How well do first-principles methods describe Mn3TeO6 (R-3)?

Density: calculated: r2SCAN+U 5.28 g/cm³; r2SCANh 5.38 g/cm³; HSE06 5.33 g/cm³; r2SCAN+U+rVV10 5.34 g/cm³; r2SCAN 5.36 g/cm³; PBEsol 5.366 g/cm³; r2SCAN+rVV10 5.41 g/cm³ | lab: 5.19 g/cm³ (Mg3TeO6 type, pycnometry)
Curie-Weiss temperature: calculated: r2SCAN+U -79 K | lab: -125 K (Mg3TeO6 type, fit above about 100 K, magnetic susceptibility); -120 K
Lattice constant a: calculated: PBEsol 8.824 Å; r2SCAN 8.863 Å; PBE+U 8.984 Å | lab: 8.867 Å (rhombohedral, ceramic, hexagonal setting, diffraction); 8.867 Å (293 K, diffraction); 8.875 Å (Mg3TeO6 type, X-ray diffraction)